Computed values

- ordered Ba2InAl0.5Ga0.5O5 in Imm2, No. 44: r2SCAN meta-GGA εs 15.4
- orthorhombic perovskite bismuth indate in Pna21, No. 33, +2.4% biaxial strain in the (001) plane: r2SCAN meta-GGA εs 70.4 [expt.: BiInO3 (Pnma): static permittivity = 45 (film, impedance analyser)]
- CdBeSSe in Pmn21, No. 31: DFT (PBEsol) εs 9.2
- Al4InP3Se3 in Pmm2, No. 25, on the lattice of Al4GaP3Se3: r2SCAN meta-GGA εs 9.1
- NaAgF2 in P21/m, +2% uniaxial strain along [100]: r²SCAN+D3(BJ) εs 8.4
- strontium monoxide in P63mc, No. 186: r2SCAN meta-GGA εs 6.8 [expt.: SrO (Fm-3m): static permittivity = 13]
- Li2BeSiTe4 in I-4, No. 82: r²SCAN+D3(BJ)-ATM εs 8.1
- RbLiGeF6 in P312, No. 149, +1.2% shear strain between [0001] and [1-100]: DFT (PBEsol) εs 5.2
- RbBrF6 in R-3m: DFT (PBEsol) εs 7.8
- cubic boron monophosphide, +2% uniaxial strain along [110]: DFT (PBEsol) εs 9.5 [expt.: unstrained BP (cubic, F-43m): static permittivity = 11 (298 K)]
- K4ZnSb2 in R-3m, No. 166, -1% biaxial strain in the (10-10) plane: DFT (PBEsol) (remark: doubtful) εs 8.5
- AlBiO3 in C2/m, No. 12: r²SCAN+D3(BJ) εs 20.9 [expt.: AlBiO3 (rhombohedral, R3c): static permittivity = 94.2 (ceramic, 298 K)]
- strontium zirconium trioxide in Pnma, No. 62: r2SCAN meta-GGA εs 35.5 [expt.: static permittivity = 30 (ceramic, at 7 GHz)]
- NaAuBaTeSe in P2, No. 3, -2.4% uniaxial strain along [010], other dimensions held: DFT (PBEsol) εs 12.1
- barium nickel trioxide in P63mc, No. 186, +2% biaxial strain in the (0001) plane: DFT (PBEsol) (remark: doubtful) εs 25.4
- sodium orthophosphate in I-42m, No. 121: r2SCAN meta-GGA εs 4.8
- KAgCaSeS in P-1: r2SCAN meta-GGA εs 8.7
- ordered Cd0.5Mg0.5S0.75Se0.25 in Pmm2, No. 25, at 1 GPa: DFT (PBEsol) εs 8.1
- rubidium magnesium trichloride in Pm-3m, No. 221, +0.5% biaxial strain in the (110) plane: DFT (PBEsol) εs 9.6
- Sr4H5F3 in P-43m, No. 215: DFT (PBEsol) εs 8.3
- Mg2Zn2S3Se in P3m1, +2% uniaxial strain along [11-20], other dimensions held: DFT (PBEsol) εs 8.5
- ordered Mg0.2Zn0.8Se0.6Te0.4 in Cm, No. 8, -1% biaxial strain in the (001) plane: DFT (PBEsol) (remark: doubtful) εs 10.2
- ZnTe in F-43m, +4.5% shear strain between [001] and [110]: PBEsol+U (remark: doubtful) εs 11.3 [expt.: unstrained ZnTe (cubic, F-43m): static permittivity = 10.4 (300 K)]
- aluminum monophosphide in P42/mnm, No. 136, +3% biaxial strain in the (100) plane: SG4 (remark: doubtful) εs 11.1 [expt.: unstrained AlP (F-43m): static permittivity = 9.8 (compilation)]
- BeZnTe2 in Pmn21, No. 31: SG4 εs 10.1
- PbB2SnO6 in R-3, +3% uniaxial strain along [0001]: r2SCAN meta-GGA εs 15.3
- AgZn2GaTe4 in I-42m: DFT (PBEsol) (remark: doubtful) εs 13.0
- YCuSnSe2S in Cc, No. 9: DFT (PBEsol) (remark: doubtful) εs 41.3
- ordered MgSn0.75Ge0.25N2 in P1, No. 1: DFT (PBEsol) εs 10.1
- Ag2CaPbCl6 in R3: r2SCAN meta-GGA εs 10.6
- BiInS3 in P21/m, No. 11, -1.6% biaxial strain in the (010) plane: r2SCAN meta-GGA εs 33.5
- lanthanum sesquioxide in Pbcn, No. 60: DFT (PBEsol) εs 25.6 [expt.: La2O3 (P-3m1): static permittivity = 30 (approximate value)]